Band gap, by material and method

### pyrochlore Bi2Ti2O7
| source | value | notes |
|---|---|---|
| DFT-r2SCAN | 3.06 eV | calculated |
| DFT-HSE06 | 3.92 eV | calculated |
| PBE0 | 4.61 eV | calculated |
| DFT (LDA) | 2.60 eV | calculated |
| GW (G0W0 from r2SCAN) | 4.08 eV | calculated |
| lab | 3.0 eV | - |
| lab | 2.8 eV | pyrochlore, approximate |

### delafossite CoPdO2
| source | value | notes |
|---|---|---|
| DFT-PBE | 0.00 eV | calculated |
| DFT-PBEsol | 0.00 eV | calculated |
| DFT-r2SCAN | 0.00 eV | calculated |
| DFT-HSE06 | 0.00 eV | calculated |
| DFT (LDA) | 0.00 eV | calculated |
| lab | 0 eV | delafossite, metallic, no gap |

### Cr2GeC MAX phase (P63/mmc)
| source | value | notes |
|---|---|---|
| rVV10 | 0.00 eV | calculated |
| DFT-PBE | 0.00 eV | calculated |
| rSCAN | 0.00 eV | calculated |
| DFT-PBEsol | 0.00 eV | calculated |
| DFT-r2SCAN | 0.00 eV | calculated |
| lab | 0 eV | Cr2AlC type, a metal, no gap |

### Mg2SiO4 (Pnma)
| source | value | notes |
|---|---|---|
| DFT-HSE06 | 6.01 eV | calculated |
| DFT-r2SCAN | 5.01 eV | calculated |
| lab | 8.7 eV | forsterite, 300 K, normal-incidence specular reflectance |
| lab | 8.8 eV | forsterite, olivine, approximate |
| lab | 7.5 eV | optical gap, forsterite, single crystal, onset of absorption, possibly excitonic, band gap may be higher, optical transmission |
| lab | 7.8 eV | forsterite |

### CeCrGe3 (P63/mmc)
| source | value | notes |
|---|---|---|
| DFT-r2SCAN | 0.00 eV | calculated |
| lab | 0 eV | a metal, no gap |

### NaCl-type YBi
| source | value | notes |
|---|---|---|
| DFT-PBE | 0.00 eV | calculated |
| DFT-HSE06 | 0.00 eV | calculated |
| DFT-PBEsol | 0.00 eV | calculated |
| SCAN | 0.00 eV | calculated |
| DFT (LDA) | 0.00 eV | calculated |
| lab | 0 eV | metallic, no gap |

### h-ZrRuP (P-62m)
| source | value | notes |
|---|---|---|
| AM05 | 0.00 eV | calculated |
| DFT-r2SCAN | 0.00 eV | calculated |
| DFT-PBEsol | 0.00 eV | calculated |
| DFT-HSE06 | 0.00 eV | calculated |
| DFT-PBE | 0.00 eV | calculated |
| lab | 0 eV | a metal, no gap |

### Ru2Ge3 (Pbcn)
| source | value | notes |
|---|---|---|
| DD-r2SCANH with spin-orbit coupling | 0.70 eV | calculated |
| DFT-HSE06 | 0.87 eV | calculated |
| r2SCAN+rVV10 | 0.54 eV | calculated |
| DFT-r2SCAN | 0.53 eV | calculated |
| DFT (LDA) | 0.40 eV | calculated |
| lab | 0.52 eV | low-temperature, thermal gap |